| crystal | symmetry | system | functional | remark | result | lab value |
|---|---|---|---|---|---|---|
| α-antimony telluride | - | - | revPBE+D3 | - | longitudinal speed of sound 3.52 km/s; transverse speed of sound 2.08 km/s; Debye temperature 207 K | longitudinal speed of sound 2.95 km/s (polycrystal, 300 K, resonant ultrasound), transverse speed of sound 1.75 km/s (polycrystal, 300 K, resonant ultrasound), Debye temperature 160 K |
| C15 LaPt2 | - | - | PBE0 | - | volume 19.8 Å³/atom | volume 19.63 Å³/atom (diffraction) |
| GdIn3 | #221 | - | LDA | - | spin moment of Gd 6.97 μB | - |
| CeIr2 | #227 | - | r2SCAN0 | - | formation energy -0.94 eV/atom | - |
| rocksalt titanium carbide | - | - | r2SCAN, Reuss's bound at 300 K | - | bulk modulus 254 GPa | bulk modulus 242 GPa (cubic, polycrystal, 293 K) |
| orthorhombic iodine | - | on the r2SCAN+rVV10 structure | r²SCAN | - | electronic permittivity 10.8 | - |
| aluminum hydride | #167 | - | vdW-DF3-opt2 | - | volume 8.3 Å³/atom | AlH3 (Pnnm): volume 9.52 Å³/atom (293 K, diffraction) |
| inverse spinel magnesium ferrite | #74 | - | PBEsol | - | theoretical band gap 0.00 eV | - |
| ZnCr2Se4 | Fd-3m | - | vdW-DF-cx | - | formation energy -0.55 eV/atom | - |
| kyawthuite (bismuth antimonate) | - | - | PBE | - | highest phonon at Γ with LO-TO splitting 712 cm⁻¹ | - |
| O'3-NaNiO2 | C2/m | - | AM05 | - | theoretical band gap 0.08 eV | - |
| zvyagintsevite (Pd3Pb) | - | - | PBEsol | - | formation energy -0.30 eV/atom | formation enthalpy -118.4 kJ/mol, or -0.3068 eV/atom (high-temperature direct synthesis calorimetry) |
| scheelite YLF | - | - | vdW-DF3-opt2 | without LO-TO splitting | highest zone-center phonon frequency 473 cm-1 | highest zone-centre phonon 447 cm⁻¹ (Raman) |
| BaEr2ZnO5 | #62 | - | LDA | - | electronic permittivity 4.60 | - |
| wurtzite MgTe | P63mc | - | HSEsol | - | lattice constant a 4.555 Å; lattice constant c 7.372 Å | a = 4.529, c = 7.345 Å (wurtzite) |
| A15 V3Ge | #223 | - | r2SCAN+D3 | - | bulk modulus 204 GPa | bulk modulus 168 GPa |